1. C₆H₁₈N₈O₆Se₂ (#2): rVV10 atomic volume 9.3 Å³ per atom
2. Ta₂Sn₂O₇ (#12), +3% equibiaxial strain in (001), other strain components zero: DFT (r2SCAN) orientationally averaged effective hole mass (harmonic average) 0.984 m_e, strain energy per atom 15.83 meV/atom, mean in-plane stress σ_∥ (positive = tensile) 5.921 GPa
3. Cu₂PdSi (#38): DFT (r2SCAN) (remark: doubtful) mean Fermi velocity ⟨v_F⟩ 7.127 10⁵ m/s
4. C₅H₆N₂O₅ (#2), 4 GPa: HSE06+D3 calculated density 2.099 g/cm3, mean NN distance 1.113 Å, minimum distance from C to its nearest neighbors 1.074 Å, longest C–X distance (X = first-shell neighbor) 1.484 Å, volumetric strain -16.34 %
5. MnCsFrF₅ (#47): DFT (PBEsol) VRH shear modulus G 12.04 GPa, aggregate Young's modulus Y (VRH) 30.66 GPa, Γ-point frequency of the computational cell's topmost phonon branch 546.4 cm-1, maximum spin magnetic moment on a single atom 3.284 μB, VRH Poisson's ratio 0.273, polycrystalline longitudinal sound velocity 2.826 km/s
6. ReSnS₄ (#12), 2 GPa: DFT (LDA) net magnetization 0.00 μ_B/atom
7. cubic perovskite lead metastannate: LDA+U electron band mass 0.22 m_e
8. MoO3 (Cmcm), +1.6% biaxial strain in the (100) plane: ωB97X computed smallest valence-to-conduction band gap at the same k-point 6.779 eV [observed: MoO3 (orthorhombic alpha-MoO3, Pnma): smallest direct gap = 3.2 eV (nanostructure, diffuse reflectance spectroscopy)]
9. β-O (R-3m), -2% biaxial strain in the (0001) plane: HSE06+D3 computed bandgap energy 4.18 eV
10. Co₃NbSi₂ (#123), same cell size and shape as NbCo₃Al₂: WC computed bandgap energy 0.00 eV
11. AlBN2 (P21/m): vdW-DF-C09 density of states within about 0.2 eV of the Fermi energy 0.175 states/eV per atom
12. cobaltous iodide (CoI₂), ultrathin sheet: DFT (PBEsol) density of states within about 0.2 eV of the Fermi energy 0.838 states/eV per atom, spin polarisation in the vicinity of the Fermi level 99.35 %, maximum spin magnetic moment on a single atom 0.867 μB
13. Sn₄AuNi₂ (#166): WC density of states within about 0.2 eV of the Fermi energy 0.381 states/eV per atom
14. Cu₄YCa (#216): DFT (PBEsol) bulk modulus B_0 85 GPa
15. α-GeSe (Pnma), at 2 GPa: r2SCAN+rVV10 bulk modulus B_0 41 GPa [observed: GeSe (Pnma) at ambient pressure: bulk modulus = 37.9 GPa]
16. AlRe₄W (#216): HSE03 (remark: without LO-TO splitting) maximum zone-center phonon frequency (no LO-TO splitting) 298 cm-1
17. Mg2ZnCdO4 (C2/m): DFT (r2SCAN) absorption edge at α = 10 μm⁻¹ 3.868 eV, R(589 nm) 11.27 %, refractive index at 589 nm 2.010, optical extinction coefficient at a wavelength of 589 nm 0.000, refractive index at 193 nm 2.075, optical extinction coefficient at a wavelength of 193 nm 0.615
18. LiCuZnHfS4 (P222), -1% uniaxial strain along [010]: hybrid DFT (HSE06) computed bandgap energy 2.47 eV
19. LiCa2AgP2 (P-6m2): hybrid DFT (HSE06) computed bandgap energy 1.18 eV
20. Sn₅C₄O (#71): DFT (PBEsol) bulk modulus B_0 147 GPa
21. Pb₂CPNIBr (#6): DFT (PBEsol) orientationally averaged effective hole mass (harmonic average) 0.707 m_e
22. Co6PdPt3Ni4 (P1): PET-OMat-S (machine-learned potential) lowest ω_opt(Γ) (< 0 if imaginary) 80.50 cm-1
23. BaSrNiSbO6 (F-43m), -1% biaxial strain in the (001) plane: SCAN+rVV10 density of states within about 0.2 eV of the Fermi energy 0.163 states/eV per atom
24. Cd₂CaS₃ (#12), same cell size and shape as CaMg₂S₃: WC orientationally averaged effective hole mass (harmonic average) 0.440 m_e
25. HgP₂ (#160): r2SCAN+rVV10 (remark: doubtful) electron band mass 0.25 m_e
26. Sc₂SbSe (#166): RPA@r2SCAN (remark: doubtful: it includes the strain energy of another functional's geometry) enthalpy of formation -1.39 eV atom⁻¹
27. Na3Mn2BiO6 (C2/m): DFT (r2SCAN) net magnetization 0.00 μ_B/atom
28. M'-type yttrium orthotantalate: MGGAC electron band mass 1.78 m_e
29. HgMgSeTe (#25): DFT (PBEsol) cell parameter a 4.451 Å, b-axis length 4.472 Å, c-axis length 6.151 Å, calculated density 5.853 g/cm3, mean NN distance 2.662 Å
30. Zn₄Ru₂La₃ (#12): PET-OMat-S (machine-learned potential) atomic volume 22.3 Å³ per atom
31. TeAsI (#156): vdW-DF3-opt1 atomic volume 31.2 Å³ per atom
32. SnAuPd₂ (#47), same cell size and shape as Pd₂CuSn: DFT (r2SCAN) mean NN distance 2.758 Å, mean Au-site bond distance (CN = 12) 2.808 Å